Calculated properties

Ba₃NbSn₂O₉ (P3̄m1, #164) by MACE-MPA-0 (machine-learned potential) → volume per atom 14.8 Å³/atom
HfVN₂ (Pmmn, #59), lattice fixed to that of HfTiN₂ by r²SCAN → density of states within about 0.2 eV of the Fermi energy 0.553 states/eV per atom
AlB₃N₃P (Cm, #8) by LAK → computed electronic band gap 1.00 eV
MgZn3Si4As8 (P1) by vdW-DF3-opt2 (remark: doubtful: it includes the strain energy of another functional's geometry) → formation energy from the elements -0.18 eV atom⁻¹
ZnHgBi₂As₂ (Pm, #6) by PET-OMat-S (machine-learned potential) (remark: without LO-TO splitting) → maximum zone-center phonon frequency (no LO-TO splitting) 151 cm⁻¹
Pb2Hg3Te5 (I-4m2) by SevenNet-l3i5 (machine-learned potential) → volume per atom 41.6 Å³/atom
Ta₂Nb₂CN (P3m1, #156), -1% biaxial strain parallel to (0001) by PET-MAD-S 1.6 (machine-learned potential) (remark: without LO-TO splitting) → maximum zone-center phonon frequency (no LO-TO splitting) 597 cm⁻¹
VMnIn (I4mm, #107) by HSE06 → elastic Debye temperature θD 471.1 K
LiSiNO (R3m) by r2SCANh → computed minimum direct energy gap 6.175 eV
half-Heusler HfRhBi by MS2 → computed electronic band gap 0.55 eV
Ta (Im-3m), +1.2% uniaxial strain along [111] by HISS+SOC → density of states within about 0.2 eV of the Fermi energy 1.031 states/eV per atom, mean Fermi velocity ⟨vF⟩ 6.838 10⁵ m/s, E_strain 2.056 meV atom⁻¹, uniaxial tensile stress (negative in compression) 3.031 GPa
Ti₄WNi₃ (P4/mmm, #123) by SevenNet-l3i5 (machine-learned potential) (remark: doubtful: it relaxed to a cell whose proportions differ from the given one's by over 8%) → volume per atom 14.2 Å³/atom
TiV2C2 (R-3m) by SG4 → density of states within about 0.2 eV of the Fermi energy 0.356 states/eV per atom
Cd₂Mn₂SeTe₃ (P3m1, #156), lattice fixed to that of Cd₂Zn₂SeTe₃ by LDA → total magnetic moment per atom 1.24 μB per atom
NbMn4Mg (F-43m) by PBEsol+DMFT → largest long-lived d-shell local moment in the paramagnetic state 2.960 μB, highest instantaneous on-site magnetic moment of the d electrons 3.311 μB
zinc-blende CdS (F-43m), +2.4% uniaxial strain along [111], other dimensions held by PBEsol (remark: without LO-TO splitting) → maximum zone-center phonon frequency (no LO-TO splitting) 223 cm⁻¹ [observed: CdS (F-43m): highest zone-centre phonon 246 cm⁻¹ (film, 4.1 nm, 100 K, in situ resonant Raman)]